Calculated properties

Crystal, Space group, Case, Functional, Remark, Result, lab value
TaNb₂CN₂, "Immm, #71", -, DFT (LDA), -, calculated band-gap energy 0.00 eV, -
K₄CuP₂ (potassium copper phosphide), "R3̄m, #166", -, PET-OMat-S (machine-learned potential), -, Hill shear modulus 8.40 GPa; aggregate Young's modulus Y (VRH) 21.66 GPa; elastic stiffness coefficient c11 29.77 GPa; elastic stiffness coefficient c12 11.54 GPa; elastic stiffness coefficient c13 8.31 GPa; elastic stiffness coefficient c33 38.66 GPa, -
MgSO4, Cmcm, -, DFT-PBEsol, -, crystallographic density Dx 2.830 g/cm³; mean nearest-neighbour distance 1.566 Å; a 6.416 Å; b 7.185 Å; cell parameter along the c axis 6.127 Å; Mg-site bond length averaged over the 8 nearest neighbours 2.324 Å, "density 2.96 g/cm³ (orthorhombic), a = 5.175, b = 7.876, c = 6.495 Å (300 K, diffraction, on the paper's own axes)"
PbCdGeS₄, "I4̄, #82", -1.2% equibiaxial strain in (001), DFT-PBEsol, -, E(ε) − E(0) 0.647 meV/atom; ⟨σ∥⟩ (tension positive) -0.313 GPa, -
NaZnHF2, Pmmm, -, HSE06@PBE, -, calculated band-gap energy 4.53 eV, -
ordered Ge₀.₅Si₂.₅N₄, "Pm, #6", -1.5% equibiaxial strain in (001), HSE06@PBE, -, calculated band-gap energy 5.72 eV, -
ordered InTe₀.₂₅Se₀.₃₇₅S₀.₃₇₅, "P3m1, #156", -, PBE+D3(BJ), -, atomic volume 29.4 Å3/atom, -
SrTiO₃ (strontium titanium oxide), "P6₃/mmc, #194", +3.6% equibiaxial strain in (0001), PET-OMAD-S (machine-learned potential), -, atomic volume 12.8 Å3/atom, unstrained SrTiO3 (Pm-3m): volume 11.91 Å³/atom (diffraction)
ordered Zr₀.₄Ti₀.₆N, "R3̄m, #166", P = 1.5 GPa, DFT-PBEsol, -, a 3.076 Å; cell parameter along the c axis 37.57 Å; crystallographic density Dx 6.411 g/cm³; mean nearest-neighbour distance 2.152 Å; d_min(Ti–first shell) 2.131 Å; maximum distance from Ti to its first-shell neighbors 2.132 Å, -
La₂ScO₂ (lanthanum scandium oxide), "I4/mmm, #139", -, WC, "doubtful: a missing or small moment may come from starting with too little spin, or none", average DOS within approximately ±0.2 eV of the Fermi level 1.716 states/eV per atom, -
1T-CrSe₂, -, -, MACE-MPA-0 (machine-learned potential), doubtful: it includes the strain energy of another functional's geometry, heat of formation -0.46 eV per atom, -
GeTaCSn, P3m1, -, rev-vdW-DF2, -, average DOS within approximately ±0.2 eV of the Fermi level 0.515 states/eV per atom, -
NiFe, R-3m, -, DFT-PBEsol, doubtful: it includes the strain energy of another functional's geometry, structural energy difference relative to the C2/m form 9.73 meV/atom, -
ordered Cd₀.₅Hg₀.₅I₂, -, free-standing 2D crystal, DFT-HSE06, -, calculated min. direct gap 2.355 eV, -
C15 Laves phase BaPd₂, "Fd3̄m, #227", -, DFT-r2SCAN, doubtful, average DOS within approximately ±0.2 eV of the Fermi level 0.174 states/eV per atom, -
InTaO₄ (indium tantalum oxide), "Cmmm, #65", -, DFT-HSE06, -, calculated band-gap energy 3.99 eV, -
In₂AlSb₃ (indium aluminum antimonide), "Imm2, #44", -, PET-MAD-S 1.6 (machine-learned potential), -, atomic volume 33.0 Å3/atom, -
ordered Ga₀.₆Al₀.₄Sb, "I4̄m2, #119", -, LAK, -, harmonic average of the effective mass of holes over crystal directions 0.129 m_e, -
LaIr3, R-3m, at 12 GPa, DFT-PBE, -, average DOS within approximately ±0.4 eV of the Fermi level 0.841 states/eV per atom, -
Nb4TaC2N3, P-6m2, -, DFT-PBEsol, -, crystallographic density Dx 9.431 g/cm³; mean nearest-neighbour distance 2.211 Å; a 2.971 Å; cell parameter along the c axis 14.25 Å; Ta-site bond length averaged over the 6 nearest neighbours 2.253 Å, -
ScGa₂AlO₆ (scandium gallium aluminum oxide), "R3, #146", +2.4% [0001] uniaxial strain, GLLB-SC, -, CBM effective mass 0.42 m_e, -
ordered PbTe₀.₅S₀.₅, "R3̄m, #166", -, DFT-PBEsol, -, a 4.356 Å; cell parameter along the c axis 21.30 Å; crystallographic density Dx 8.172 g/cm³; mean nearest-neighbour distance 3.028 Å, -
Ag₂ZnO₂ (silver zinc oxide), "P2₁/c, #14", -, mBJ, -, CBM effective mass 0.33 m_e, -
ScIn₂GaO₆ (scandium indium gallium oxide), "R3, #146", -, DFT-r2SCAN, -, heat of formation -2.36 eV per atom, -
CsGeIBr₂, "P4/mmm, #123", -, DFT-r2SCAN, -, heat of formation -1.23 eV per atom, -
intermetallic Ta₂Ag, "Cmmm, #65", -, DFT-PBEsol, doubtful: it includes the strain energy of another functional's geometry, heat of formation 0.28 eV per atom, -
Ag3YBr6, Fm-3m, on the lattice of Na3YBr6, HSE06@PBE, -, calculated band-gap energy 1.71 eV, -
BiInSe₃ (bismuth indium selenide), -, "free-standing 2D crystal, +1.2% in-plane uniaxial strain perpendicular to the shortest lattice vector", SevenNet-0 (machine-learned potential), -, E(ε) − E(0) 0.618 meV/atom; 2D uniaxial stress σ (positive in tension) 0.550 N/m, -
Ga4Sn3Ge, I-42m, -, DFT-r2SCAN, doubtful, average DOS within approximately ±0.2 eV of the Fermi level 0.395 states/eV per atom, -
ScCuTe₂ (scandium copper telluride), "P3m1, #156", -, PET-OMat-S+D3(BJ) (machine-learned potential), -, atomic volume 25.1 Å3/atom, -
SiO₂, "P6₃22, #182", "(101̄0) biaxial strain, ε∥ = +2.4%, ε⊥ = 0", non-SCC DFTB (tight binding), -, E(ε) − E(0) 10.05 meV/atom; ⟨σ∥⟩ (tension positive) 4.449 GPa, -
trigonal Te, -, +3% equibiaxial strain in (0001), PET-OMat-S+D3(BJ) (machine-learned potential), without LO-TO splitting, maximum zone-center phonon frequency (no LO-TO splitting) 122 1/cm, "unstrained Te (P3121): highest zone-centre phonon 141.2 cm⁻¹ (powder, Raman)"